Simulation summary

compound	space group	case	method	result	observed
orthorhombic Ga2AlN3	Imm2, orthorhombic	-1% [010] uniaxial strain	DFT (PBEsol)	hole mass (harmonic mean over directions) 0.491 m_e; energy relative to the unstrained cell 0.993 meV/atom; uniaxial stress, positive in tension -2.943 GPa	-
trigonal InB5P2Sb4	P3m1, trigonal	in the InB5As2Sb4 lattice	DFT (PBEsol)	density of states within about 0.4 eV of the Fermi level 0.105 states/eV per atom	-
rhombohedral cadmium germanium phosphide	R3m, rhombohedral	-	optB86b-vdW	volume 23.6 Å³ per atom	CdGeP2 (I-42d): volume 22.15 Å³/atom (diffraction)
trigonal arsenic triiodide	P-31m, trigonal	-	hybrid DFT (HSE06)	calculated band gap 2.52 eV	AsI3 (R-3): band gap 2.31 eV (90 K, indirect, optical absorption)